{"formula": "Co5CuSe8", "sg": "No. 216", "xc": "r²SCAN", "intraband plasma frequency [eV]": 1.89, "Fermi-surface rms average of vF [×10⁵ m/s]": 3.14, "resistivity–mean free path product (ρλ) [×10⁻¹⁶ Ω m²]": 45.9, "transport spin polarization [%]": 99}
{"formula": "Ge2Mo", "sg": "No. 62", "xc": "r²SCAN", "intraband plasma frequency [eV]": 1.29, "Fermi-surface rms average of vF [×10⁵ m/s]": 3.20, "resistivity–mean free path product (ρλ) [×10⁻¹⁶ Ω m²]": 101, "minimum unscreened plasma frequency [eV]": 1.26, "ωp,max [eV]": 1.31, "ρ0λ along the best axis [×10⁻¹⁶ Ω m²]": 90.6}
{"formula": "Cd2F9LiRb3", "sg": "No. 164", "xc": "r²SCAN", "intraband plasma frequency [eV]": 0.92, "Fermi-surface rms average of vF [×10⁵ m/s]": 1.68, "resistivity–mean free path product (ρλ) [×10⁻¹⁶ Ω m²]": 103, "minimum unscreened plasma frequency [eV]": 0.57, "ωp,max [eV]": 1.05, "ρ0λ along the best axis [×10⁻¹⁶ Ω m²]": 79.9}
{"formula": "Ce2Li3PaS6", "sg": "No. 12", "xc": "r²SCAN", "intraband plasma frequency [eV]": 1.10, "Fermi-surface rms average of vF [×10⁵ m/s]": 1.40, "resistivity–mean free path product (ρλ) [×10⁻¹⁶ Ω m²]": 67.5, "minimum unscreened plasma frequency [eV]": 0.92, "ωp,max [eV]": 1.25, "ρ0λ along the best axis [×10⁻¹⁶ Ω m²]": 55.1}
{"formula": "Rh5SnZr2", "sg": "No. 55", "xc": "r²SCAN", "intraband plasma frequency [eV]": 2.87, "Fermi-surface rms average of vF [×10⁵ m/s]": 3.39, "resistivity–mean free path product (ρλ) [×10⁻¹⁶ Ω m²]": 21.3, "minimum unscreened plasma frequency [eV]": 2.22, "ωp,max [eV]": 3.22, "ρ0λ along the best axis [×10⁻¹⁶ Ω m²]": 16.7}
{"formula": "Pt3V", "sg": "No. 221", "xc": "r²SCAN", "intraband plasma frequency [eV]": 4.63, "Fermi-surface rms average of vF [×10⁵ m/s]": 3.62, "resistivity–mean free path product (ρλ) [×10⁻¹⁶ Ω m²]": 9.40, "transport spin polarization [%]": 47}
{"formula": "Au2La3Si4Zn2", "sg": "No. 71", "xc": "r²SCAN", "intraband plasma frequency [eV]": 2.89, "Fermi-surface rms average of vF [×10⁵ m/s]": 4.28, "resistivity–mean free path product (ρλ) [×10⁻¹⁶ Ω m²]": 28.3, "minimum unscreened plasma frequency [eV]": 1.93, "ωp,max [eV]": 3.38, "ρ0λ along the best axis [×10⁻¹⁶ Ω m²]": 19.2}
{"formula": "i-MAX Al3C3Mo4Y2", "sg": "No. 15", "xc": "r²SCAN", "intraband plasma frequency [eV]": 2.01, "Fermi-surface rms average of vF [×10⁵ m/s]": 2.03, "resistivity–mean free path product (ρλ) [×10⁻¹⁶ Ω m²]": 26.5, "minimum unscreened plasma frequency [eV]": 1.78, "ωp,max [eV]": 2.25, "ρ0λ along the best axis [×10⁻¹⁶ Ω m²]": 21.9}
{"formula": "SbTeSe3", "sg": "P21/m", "xc": "r2SCAN+rVV10", "intraband plasma frequency [eV]": 2.88, "Fermi-surface rms average of vF [×10⁵ m/s]": 5.09, "resistivity–mean free path product (ρλ) [×10⁻¹⁶ Ω m²]": 31.4, "minimum unscreened plasma frequency [eV]": 1.43, "ωp,max [eV]": 3.50, "ρ0λ along the best axis [×10⁻¹⁶ Ω m²]": 21.6}
{"formula": "S2Ta", "sg": "No. 166", "xc": "r2SCAN+rVV10", "intraband plasma frequency [eV]": 4.69, "Fermi-surface rms average of vF [×10⁵ m/s]": 5.99, "resistivity–mean free path product (ρλ) [×10⁻¹⁶ Ω m²]": 13.9, "minimum unscreened plasma frequency [eV]": 1.34, "ωp,max [eV]": 5.67, "ρ0λ along the best axis [×10⁻¹⁶ Ω m²]": 9.55, "experimental value": "S2Ta (P63/mmc): plasma energy 2.98 eV (roughly, in the basal plane, from the integrated optical conductivity, on a single crystal)"}
{"formula": "BaPtSi3", "sg": "No. 107", "xc": "r²SCAN", "intraband plasma frequency [eV]": 4.52, "Fermi-surface rms average of vF [×10⁵ m/s]": 6.82, "resistivity–mean free path product (ρλ) [×10⁻¹⁶ Ω m²]": 17.3, "minimum unscreened plasma frequency [eV]": 3.73, "ωp,max [eV]": 4.87, "ρ0λ along the best axis [×10⁻¹⁶ Ω m²]": 15.4}
{"formula": "GaPS2Y4", "sg": "No. 10", "xc": "r²SCAN", "intraband plasma frequency [eV]": 2.57, "Fermi-surface rms average of vF [×10⁵ m/s]": 5.40, "resistivity–mean free path product (ρλ) [×10⁻¹⁶ Ω m²]": 41.1, "minimum unscreened plasma frequency [eV]": 2.50, "ωp,max [eV]": 2.71, "ρ0λ along the best axis [×10⁻¹⁶ Ω m²]": 39.1}
{"formula": "Al7Ca3Pd4", "sg": "No. 12", "xc": "r²SCAN", "intraband plasma frequency [eV]": 4.01, "Fermi-surface rms average of vF [×10⁵ m/s]": 5.80, "resistivity–mean free path product (ρλ) [×10⁻¹⁶ Ω m²]": 18.8, "minimum unscreened plasma frequency [eV]": 2.69, "ωp,max [eV]": 5.00, "ρ0λ along the best axis [×10⁻¹⁶ Ω m²]": 12.5}
{"formula": "Ge2SSc6Se3", "sg": "No. 12", "xc": "r²SCAN", "intraband plasma frequency [eV]": 3.66, "Fermi-surface rms average of vF [×10⁵ m/s]": 5.74, "resistivity–mean free path product (ρλ) [×10⁻¹⁶ Ω m²]": 22.1, "minimum unscreened plasma frequency [eV]": 3.22, "ωp,max [eV]": 3.91, "ρ0λ along the best axis [×10⁻¹⁶ Ω m²]": 19.4}
{"formula": "Ag2Ca3Cu7", "sg": "No. 166", "xc": "r²SCAN", "intraband plasma frequency [eV]": 4.37, "Fermi-surface rms average of vF [×10⁵ m/s]": 5.93, "resistivity–mean free path product (ρλ) [×10⁻¹⁶ Ω m²]": 16.6, "minimum unscreened plasma frequency [eV]": 4.21, "ωp,max [eV]": 4.68, "ρ0λ along the best axis [×10⁻¹⁶ Ω m²]": 15.8}
{"formula": "Al2Si2Yb", "sg": "No. 164", "xc": "r²SCAN", "intraband plasma frequency [eV]": 2.96, "Fermi-surface rms average of vF [×10⁵ m/s]": 4.42, "resistivity–mean free path product (ρλ) [×10⁻¹⁶ Ω m²]": 28.1, "minimum unscreened plasma frequency [eV]": 2.08, "ωp,max [eV]": 3.32, "ρ0λ along the best axis [×10⁻¹⁶ Ω m²]": 24.4}